Ru3NiW (space group No. 8) by PBEsol → ΔHf 0.03 eV/atom
HfZrFe2Cu (space group Cc) by LDA (remark: doubtful: it includes the strain energy of another functional's geometry) → ΔHf -0.17 eV/atom
In3AuBa (space group No. 107) by HSE06 (remark: doubtful: it includes the strain energy of another functional's geometry) → ΔHf -0.55 eV/atom
cadmium sulfide (CdS) (space group No. 160) by r²SCAN+D3(BJ)-ATM → ΔHf -0.85 eV/atom; vs experiment: CdS (ZnS type): formation enthalpy -162 kJ/mol
Co6Ir2CuRu6 (space group No. 8) by GAM (remark: not the ground state; doubtful: it includes the strain energy of another functional's geometry) → ΔHf 0.24 eV/atom
Sr2RuCuO6 (space group I4/m) by r2SCAN (remark: doubtful: it relaxed to a cell whose proportions differ from the given one's by over 8%) → ΔHf -1.89 eV/atom
TiTe4 (space group P4/mcc) by PET-OMat-S (machine-learned potential) → ΔHf -0.43 eV/atom
NiHf2Si2 (space group No. 127) by SCAN (remark: doubtful: it includes the strain energy of another functional's geometry) → ΔHf -0.77 eV/atom
Zr2Cu4Te5S (space group No. 8) by r2SCAN → ΔHf -0.69 eV/atom
BaAlGaO4 (space group P63) by LAK (remark: doubtful: it includes the strain energy of another functional's geometry) → ΔHf -2.96 eV/atom
LaSrBaO3 (space group No. 15) by PBEsol → ΔHf -2.80 eV/atom
GaFe5 (space group No. 65) by OFR2 (remark: doubtful: it includes the strain energy of another functional's geometry) → ΔHf -0.05 eV/atom
PtMo4Ta5 (space group No. 123) by r²SCAN+SOC (remark: doubtful: it includes the strain energy of another functional's geometry) → ΔHf -0.29 eV/atom
Al5Ga (space group No. 187) by r2SCAN → ΔHf 0.06 eV/atom
CsH2N (space group P21/m) by SevenNet-l3i5 (machine-learned potential) (remark: doubtful: it relaxed to a cell whose proportions differ from the given one's by over 8%) → ΔHf -0.36 eV/atom; vs experiment: CsH2N (P4/nmm): formation enthalpy -118.4 kJ/mol (powder, 298.15 K, National Bureau of Standards selected thermochemical value)
Ti3VTe8 (space group R-3m) by rVV10 → ΔHf -0.53 eV/atom
W3S5Te (space group No. 8) by rev-vdW-DF2 → ΔHf -0.80 eV/atom
Cu2Pb3SrO6 (space group No. 5) by MACE-MPA-0 (machine-learned potential) → ΔHf -1.27 eV/atom
In2STe2 (space group No. 44) by vdW-DF-cx (remark: doubtful: it includes the strain energy of another functional's geometry) → ΔHf -0.33 eV/atom
TaIr2Cu (space group I4/mmm) by PBEsol → ΔHf -0.43 eV/atom
Cd2Mg2S2TeSe (space group No. 6) by MACE-MPA-0 (machine-learned potential) → ΔHf -0.91 eV/atom
Ag4SiSe4 (space group No. 8) by MACE-MPA-0 (machine-learned potential) → ΔHf -0.18 eV/atom
Y2MgS3 (space group No. 164) by MS0 (remark: doubtful: it includes the strain energy of another functional's geometry) → ΔHf -1.91 eV/atom
Ir3Co3Ti2 (space group No. 166) by HSE06 → ΔHf -0.28 eV/atom